Simulation summary

| crystal | space group | functional | remark | Pugh's ratio B/G | vl [km/s] | transverse elastic wave velocity vt [km/s] | average sound velocity [km/s] | Debye temperature (ΘD) [K] | minimum lattice thermal conductivity [W/(m K)] | experiment |
|---|---|---|---|---|---|---|---|---|---|---|
| Na3Pr(BO3)2 | P21/c | DFT-r2SCAN | - | 2.27 | 5.37 | 2.83 | 3.16 | 406 | 1.1 | - |
| orthorhombic Sc5Co2In4 | Pbam | DFT-r2SCAN | metallic, and in good metals electrons carry most of the heat | 1.57 | 4.99 | 2.93 | 3.24 | 357 | 0.83 | - |
| tetragonal La2Pt3AlSi4 | P-4m2 | DFT-r2SCAN | metallic, and in good metals electrons carry most of the heat | 2.44 | 4.87 | 2.51 | 2.81 | 317 | 0.79 | - |
| VNi5 | Cmmm | DFT-r2SCAN | metallic, and in good metals electrons carry most of the heat | 2.44 | 6.34 | 3.26 | 3.65 | 493 | 1.5 | - |
| rhombohedral SrSnF6 | R-3 | DFT-r2SCAN | - | 0.42 | 2.06 | 1.55 | 1.67 | 183 | 0.39 | - |
| tetragonal MgAl2Se4 | P-42m | r²SCAN+rVV10 | - | 2.05 | 4.48 | 2.43 | 2.71 | 277 | 0.61 | - |
| monoclinic Ta2Nb3Mo2 | C2/m | DFT-r2SCAN | metallic, and in good metals electrons carry most of the heat | 3.48 | 5.00 | 2.28 | 2.57 | 296 | 0.80 | - |
| Ca4Au3As | I4/mmm | DFT-r2SCAN | metallic, and in good metals electrons carry most of the heat | 2.12 | 3.52 | 1.90 | 2.12 | 220 | 0.50 | - |
| triclinic CsPaH2Cl8 | P-1 | r²SCAN+rVV10 | - | 1.78 | 2.46 | 1.39 | 1.55 | 154 | 0.33 | - |
| tetragonal LaCoSn2Bi | P4/mmm | r²SCAN+rVV10 | metallic, and in good metals electrons carry most of the heat | 2.02 | 3.81 | 2.08 | 2.32 | 236 | 0.52 | - |
| rhombohedral K4MnBr6 | R-3c | r²SCAN+U+rVV10 | - | 1.74 | 3.16 | 1.80 | 2.00 | 188 | 0.38 | - |
| triclinic Bi6Ti3WO18 | P1 | DFT-r2SCAN | - | 1.41 | 4.09 | 2.47 | 2.73 | 344 | 0.90 | - |
| monoclinic Ca2Rh3O8 | C2/m | DFT-r2SCAN | - | 2.83 | 6.19 | 3.04 | 3.41 | 436 | 1.3 | - |
| monoclinic Ta2PtSe7 | C2/m | r²SCAN+rVV10 | metallic, and in good metals electrons carry most of the heat | 1.67 | 2.94 | 1.69 | 1.88 | 199 | 0.44 | - |
| monoclinic C12H12CuN2O6S | C2/c | r²SCAN+rVV10 | - | 2.78 | 4.05 | 2.00 | 2.24 | 314 | 0.99 | - |
| tetragonal TbAu2Si2 | I4/mmm | DFT-r2SCAN | metallic, and in good metals electrons carry most of the heat | 2.55 | 4.21 | 2.14 | 2.40 | 271 | 0.68 | - |
| Co6NiAs4 | P-6m2 | DFT-r2SCAN | metallic, and in good metals electrons carry most of the heat | 2.43 | 5.37 | 2.77 | 3.10 | 400 | 1.1 | - |
| rhombohedral La6CoRh | R-3 | DFT-r2SCAN | metallic, and in good metals electrons carry most of the heat | 2.81 | 2.87 | 1.41 | 1.58 | 145 | 0.30 | - |
| Mg3NiPd2In3 | P-62m | DFT-r2SCAN | metallic, and in good metals electrons carry most of the heat | 2.64 | 4.31 | 2.16 | 2.42 | 275 | 0.70 | - |
| rhombohedral CoSbS2 | R-3m | DFT-r2SCAN | metallic, and in good metals electrons carry most of the heat | 3.17 | 5.00 | 2.36 | 2.65 | 296 | 0.76 | - |
| MgZr2Pt | P4mm | DFT-r2SCAN | metallic, and in good metals electrons carry most of the heat | 2.05 | 4.41 | 2.40 | 2.68 | 293 | 0.69 | - |
| rhombohedral CdIn4Sb4Se | R3m | r²SCAN+rVV10 | - | 2.23 | 3.63 | 1.92 | 2.15 | 198 | 0.40 | - |
| triclinic BaIn2CrF8 | P-1 | r²SCAN+U | - | 2.58 | 3.59 | 1.81 | 2.03 | 239 | 0.63 | - |
| tetragonal Ni5AuAl4 | P4/mmm | DFT-r2SCAN | metallic, and in good metals electrons carry most of the heat | 2.60 | 5.76 | 2.90 | 3.26 | 422 | 1.2 | - |
| tetragonal Co4Rh | I4/m | DFT-r2SCAN | metallic, and in good metals electrons carry most of the heat | 2.19 | 5.98 | 3.18 | 3.56 | 466 | 1.3 | - |
| Al2AsSe4 | P4/nnc | r²SCAN+rVV10 | - | 1.29 | 3.82 | 2.36 | 2.60 | 265 | 0.56 | - |
| rhombohedral tantalum diselenide | R-3m | r²SCAN+rVV10 | metallic, and in good metals electrons carry most of the heat | 1.73 | 3.00 | 1.71 | 1.90 | 201 | 0.45 | TaSe2 (1T, commensurate CDW (star-of-David), triclinic AC stacking, P-1): Debye temperature = 206 K (single crystal, calorimetric, specific heat) |
| Mg3Rh3Zn | Cmmm | DFT-r2SCAN | metallic, and in good metals electrons carry most of the heat | 2.02 | 5.05 | 2.76 | 3.08 | 362 | 0.92 | - |
| triclinic C20H31N8O11V3Zn2 | P1 | r²SCAN+rVV10 | - | 2.29 | 3.99 | 2.10 | 2.35 | 331 | 1.0 | - |
| tetragonal Zn2SnGeN4 | I-4 | DFT-r2SCAN | - | 2.01 | 6.63 | 3.63 | 4.04 | 521 | 1.4 | - |
| orthorhombic magnesium ferrite | Cmcm | r²SCAN+U | - | 2.31 | 7.86 | 4.11 | 4.60 | 641 | 2.0 | - |
| Ti3VRu2 | P4/mmm | DFT-r2SCAN | metallic, and in good metals electrons carry most of the heat | 1.82 | 6.45 | 3.63 | 4.04 | 489 | 1.3 | - |